First-principles data

At the r²SCAN level, hcp Ag (P63/mmc, #194) shows a cell volume per atom of 17 Å3/atom. Experiment gives Ag (P63/mmc) a volume of 17.81 Å³/atom (diffraction). At the HSE level, Sc2Se2Te (Immm) (at 1 GPa) shows a calculated Eg^dir of 2.078 eV. At the r²SCAN level, WMoTi4C4 (Pm, #6) shows a cell volume per atom of 12 Å3/atom. According to r²SCAN, Ga3P2As (P3m1, #156) (+3% biaxial strain in the (0001) plane, other dimensions held) has a strain energy of 22.44 meV atom⁻¹ and an average in-plane stress (σxx + σyy)/2 (tensile > 0) of 5.461 GPa.